Computed values

With r2SCAN+rVV10, we obtain for cubic NiCr2O4 (nickel(II) chromite) (Fd-3m) a formation energy of -2.1 eV per atom. When it is measured, the formation enthalpy is -1375.7 kJ/mol (cubic, 298 K).

With LAK, we obtain for orthorhombic Bi2ZnB2O7 (bismuth zinc oxyborate) (Pba2) an elastic constant C33 of 176 GPa, an elastic constant C44 of 59.4 GPa and an elastic constant C66 of 51.2 GPa.

Calculations on rhombohedral dibismuth triselenide with r2SCANh yield a lattice constant a of 4.154 Å and a lattice constant c of 30.193 Å. Measurements on it find a = 4.138, c = 28.631 Å (rhombohedral tetradymite, 300 K, hexagonal setting, powder XRD).

Calculations on alpha-zirconium monosilicide with r2SCAN-L yield a lattice constant a of 7.014 Å, a lattice constant b of 3.790 Å and a lattice constant c of 5.307 Å. Experimentally, it has a = 6.968, b = 3.778, c = 5.291 Å (diffraction, on the paper's own axes).

With RPBE, we obtain for orthorhombic In2La2BaSe7 (Pbam) a volume of 30 Å³ per atom.

With AM05, we obtain for monoclinic CuO (C2/c) (remark: without LO-TO splitting) a highest zone-center phonon of 539 cm⁻¹. Experiment gives CuO (C2/c) a highest zone-centre phonon of 633.5 cm⁻¹ (monoclinic tenorite, powder, in situ Raman).

Calculations on monazite neodymium(III) phosphate with BLYP yield a static dielectric constant of 12. Measurements on it find a static permittivity of 10.3 (ceramic, microwave frequency).

Calculations on monoclinic TaCl3 (tantalum(III) chloride) (C2/m) with BLYP (remark: it relaxed far from the starting structure) yield a formation energy of -1.3 eV per atom. As measured, TaCl3 (phase not stated) has a formation enthalpy of -540 kJ/mol.

With r2SCANh, we obtain for orthorhombic CsGeB3O7 (Pna21) a calculated band gap of 6.5 eV. When it is measured, the band gap is 5.76 eV.

With MACE-MPA-0 (a learned potential that was trained on PBE), at its own relaxed structure and not DFT's, we obtain for AlB2-type yttrium diboride a formation energy of -0.6 eV per atom.

With revTPSS, we obtain for Heusler GaTiNi2 a magnetic moment of 0.0 μB per atom.

With GGA-PBE, we obtain for delta3-molybdenum mononitride a formation energy of -0.4 eV per atom. In experiments on MoN (phase not stated), the formation enthalpy is -17 kcal/mol.

Calculations on monoclinic Li2ZrO3 (C2/c) with r2SCANh yield a volume of 10 Å³ per atom.

Calculations on half-Heusler ZrCoSb (F-43m) with optB86b-vdW yield a longitudinal speed of sound of 5.55 km/s, a transverse speed of sound of 3.15 km/s and a Debye temperature of 393 K. As measured, ZrCoSb (F-43m) has a longitudinal speed of sound of 5.488 km/s (half-Heusler, ceramic), a transverse speed of sound of 3.12 km/s (give or take 0.22, at room temperature, by ultrasonic pulse-echo, on a polycrystal) and a Debye temperature of 392 K (polycrystal, from elastic constants, from speeds of sound).

Calculations on samarium monoaluminate perovskite with r2SCAN0 yield an isotropic shear modulus of 133 GPa, an isotropic Young's modulus of 329 GPa, an isotropic Poisson's ratio of 0.239, an elastic constant C11 of 333 GPa, an elastic constant C12 of 112 GPa and an elastic constant C13 of 119 GPa. Experimentally, it has a shear modulus of 123 GPa (perovskite, isotropic aggregate value).

With GGA-PBEsol, we obtain for rhombohedral YCsTe3O8 (R-3) a volume of 17 Å³ per atom. Experiment gives YCsTe3O8 (R-3) a volume of 17.48 Å³/atom (298 K, diffraction).

With r2SCAN+rVV10, we obtain for tetragonal Ag2Lu (I4/mmm) a volume of 20 Å³ per atom.

With r²SCAN, we obtain for orthorhombic NiLu (Pnma) a formation energy of -0.5 eV per atom. When it is measured, the formation enthalpy is -94.59 kJ/mol (powder, high-temperature direct synthesis calorimetry).

Calculations on triclinic Pb2V2O11Se2 (P-1) (based on the r2SCAN crystal structure) with HISS yield a calculated band gap of 4.2 eV. Experiment gives Pb2V2O11Se2 (triclinic) a band gap of 2.39 eV.

With MS2, we obtain for cubic AlHfAu2 (Fm-3m) a lattice constant a of 6.527 Å. Measurements on it find a = 6.55 Å (Cu2AlMn type, from two-phase alloy of this nominal composition, X-ray powder diffraction).

Calculations on B1 silver monochloride with GGA-PBE yield a bulk modulus of 42 GPa. When it is measured, the bulk modulus is 44.2 GPa (single crystal, 298 K, from single-crystal elastic constants).

With G0W0 from PBE, we obtain for c-trizirconium tetranitride (I-43d) (based on the r2SCAN crystal structure) a calculated band gap of 1.5 eV. In the lab, it shows a band gap of 1.6 eV (cubic Th3P4 type, direct; spectroscopy combined with theory, soft X-ray spectroscopy).

With r2SCAN+D3, we obtain for V2CAs MAX phase a spin moment of V of 0.00 μB.

Calculations on chalcopyrite silver gallium disulfide (I-42d) with r²SCAN (remark: the highest of several in any direction) yield a LO phonon at Γ of 390 cm⁻¹.